compound; symmetry; system; measured; theory; remark; result
ZrNiGe half-Heusler; -; (2 1 0) surface, without spin polarization; -; r²SCAN+rVV10; -; surface energy 2.6 J/m²
Pt3 Th1; #221; -; -; DFT-r2SCAN; -; energy of formation -1.1 eV per atom
Be1 Os1 Si1; #43; (1 1 1) surface; -; DFT-r2SCAN; may be polar; surface energy 2.7 J/m²
Ca1 Li4 Mg4; #139; -; -; DFT-r2SCAN; -; calculated band gap 0.0 eV
orthorhombic LiTiO(PO4); -; -; -; r²SCAN+U; -; density 3.22 g/cm³
B3 C13 K2; #191; -; -; DFT-r2SCAN; -; energy of formation -0.1 eV per atom
As2 Hf2 O9; #64; -; -; DFT-r2SCAN; -; bulk modulus 146 GPa
Al2 Ni8 P1; #139; -; -; DFT-r2SCAN; -; energy of formation -0.5 eV per atom
AgNbO2F2; Cmmm; (130) surface; -; DFT-r2SCAN; perhaps lowered by a distortion; surface energy 0.4 J/m²
Bi30 Pb1 S8 Se40 Tc1; #1; -; -; r²SCAN+rVV10; -; "density 7.07 g/cm³; energy above competing phases 111 meV/atom; cohesive energy 3.08 eV/atom"
Ac1 As1 S1; #62; (2 1 1) surface; -; DFT-r2SCAN; -; surface energy 0.7 J/m²
Ba3 Cu2 O5 Sc2 Se2; #139; -; -; the study of doping limits (r²SCAN, against HSE06's band edges); -; "p-type doping limit above the valence-band top -0.76 eV; n-type doping limit below the conduction-band bottom 2.17 eV"
Bi1 Ca12 Na1 Sn4 Te18; #123; (0 0 1) surface; -; DFT-r2SCAN; -; surface energy 0.3 J/m²
Nd1 O3 Rh1; #63; -; -; DFT-r2SCAN; 4f levels left out; calculated band gap 1.0 eV
Al8 Cr7 Se20; #160; -; -; r²SCAN+rVV10; the magnetic order is undecided; net moment 0.7 μB per atom
Cu1 O3 Ta1; #12; -; -; r²SCAN+U+rVV10; -; net moment 0.0 μB per atom
O6 Re1 Ta1; #146; (01-15) surface; -; DFT-r2SCAN; -; surface energy 0.8 J/m²
orthorhombic perovskite NdVO3; -; -; NdVO3 (Pm-3m): volume = 11.77 Å³/atom (diffraction); DFT-r2SCAN; -; volume 12 Å³ per atom
Cu3 Pt2; #166; -; -; DFT-r2SCAN; -; "shear modulus 79 GPa; Young's modulus 210 GPa"
Cd1 Se1 Te1 Zn1; #160; (11-20) surface; -; r²SCAN+rVV10; -; surface energy 0.5 J/m²
Cl3 K1 Sn1; #19; -; -; r²SCAN+rVV10; -; energy of formation -1.7 eV per atom
Li8 Te12 Th3 Zr1; #5; -; -; DFT-r2SCAN; -; "shear modulus 15 GPa; Young's modulus 38 GPa"
Be2 O7 Si1 Y2; #4; -; -; DFT-r2SCAN; -; calculated band gap 5.4 eV
Pt1 Sn1; #221; (3 1 0) surface; -; r²SCAN+rVV10; perhaps lowered by a distortion; surface energy 0.2 J/m²